r2SCAN + spin-orbit coupling predicts that LiBaGaAs2 (C2/m) has an E_g (r2SCAN+SOC) of 0.55 eV.
r2SCAN + spin-orbit coupling gives Na2PtH4 (I4/mmm) an E_g (r2SCAN+SOC) of 2.28 eV.
r2SCAN + spin-orbit coupling gives Cs5P5Se12 (P-4) an E_g (r2SCAN+SOC) of 1.72 eV. Experiment gives it an optical gap of 2.17 eV (approximate absorption edge).
r2SCAN + spin-orbit coupling gives Re2O5(SO4)2 (Pbcm) an E_g (r2SCAN+SOC) of 2.49 eV.
r2SCAN + spin-orbit coupling gives KCaZnBr5 (C2/c) an E_g (r2SCAN+SOC) of 4.31 eV.
r2SCAN + spin-orbit coupling predicts that AgV3O8 (P2_1/m) has an E_g (r2SCAN+SOC) of 0.91 eV.
r2SCAN + spin-orbit coupling gives CsAuTe3 (C2/c) an E_g (r2SCAN+SOC) of 0.85 eV.
r2SCAN + spin-orbit coupling predicts that Ca4PdO6 (R-3c) has an E_g (r2SCAN+SOC) of 2.24 eV.
r2SCAN + spin-orbit coupling gives Ga(NH3)F3 (Aem2) an E_g (r2SCAN+SOC) of 6.39 eV.
r2SCAN + spin-orbit coupling predicts that AgPd2F11 (Ibam) has an E_g (r2SCAN+SOC) of 0.22 eV.
r2SCAN + spin-orbit coupling gives TlScS2 (R-3m) an E_g (r2SCAN+SOC) of 0.94 eV. Experiment gives TlScS2 (P63/mmc) a band gap of 1.51 eV (optical).
r2SCAN + spin-orbit coupling gives Fr3(B12H12)At (R-3m) an E_g (r2SCAN+SOC) of 3.58 eV.
r2SCAN + spin-orbit coupling gives Cs3TaS4 (Pnma) an E_g (r2SCAN+SOC) of 3.27 eV.
r2SCAN + spin-orbit coupling gives Rb6PoO6 (R-3) an E_g (r2SCAN+SOC) of 1.57 eV.
r2SCAN + spin-orbit coupling predicts that Na2CaZn2Se4 (C2/m) has an E_g (r2SCAN+SOC) of 2.16 eV.
r2SCAN + spin-orbit coupling predicts that C9H11N3O3S2 (P-1) has an E_g (r2SCAN+SOC) of 3.39 eV.
r2SCAN + spin-orbit coupling predicts that Zn3(HPO4)(SeO3)2·H2O (P-1) has an E_g (r2SCAN+SOC) of 4.80 eV.
r2SCAN + spin-orbit coupling gives calcium orthosilicate (Ca2SiO4) (P2_1/c) an E_g (r2SCAN+SOC) of 5.46 eV.
r2SCAN + spin-orbit coupling predicts that KLiV2O6 (C2/c) has an E_g (r2SCAN+SOC) of 3.38 eV.
r2SCAN + spin-orbit coupling predicts that NbI2F2 (Immm) has an E_g (r2SCAN+SOC) of 1.91 eV.
r2SCAN + spin-orbit coupling predicts that Ba(H2Se)(SeH)2 (Pmc2_1) has an E_g (r2SCAN+SOC) of 3.42 eV.
r2SCAN + spin-orbit coupling predicts that RbNaTa2O6 (P4/mmm) has an E_g (r2SCAN+SOC) of 2.50 eV.
r2SCAN + spin-orbit coupling gives C5H12ClN (P2_1/c) an E_g (r2SCAN+SOC) of 3.81 eV.
r2SCAN + spin-orbit coupling gives C11H12N2O3S (P-1) an E_g (r2SCAN+SOC) of 2.85 eV.
r2SCAN + spin-orbit coupling gives Tl2PtU3O12 (R-3m) an E_g (r2SCAN+SOC) of 1.21 eV.
r2SCAN + spin-orbit coupling predicts that NbHBr6 (P-1) has an E_g (r2SCAN+SOC) of 1.48 eV.
r2SCAN + spin-orbit coupling predicts that LiBaSbCl6 (P312) has an E_g (r2SCAN+SOC) of 3.30 eV.
r2SCAN + spin-orbit coupling predicts that CsRb2InP2 (Ibam) has an E_g (r2SCAN+SOC) of 0.96 eV.
r2SCAN + spin-orbit coupling predicts that Pb2CeCl8 (C2/m) has an E_g (r2SCAN+SOC) of 1.30 eV.
r2SCAN + spin-orbit coupling gives K2TiF6 (P-3m1) an E_g (r2SCAN+SOC) of 5.47 eV.
r2SCAN + spin-orbit coupling gives S12A7 (Sr12Al14O33) (I-4) an E_g (r2SCAN+SOC) of 1.93 eV.
r2SCAN + spin-orbit coupling gives Rb2KGaAs2 (Ibam) an E_g (r2SCAN+SOC) of 0.95 eV.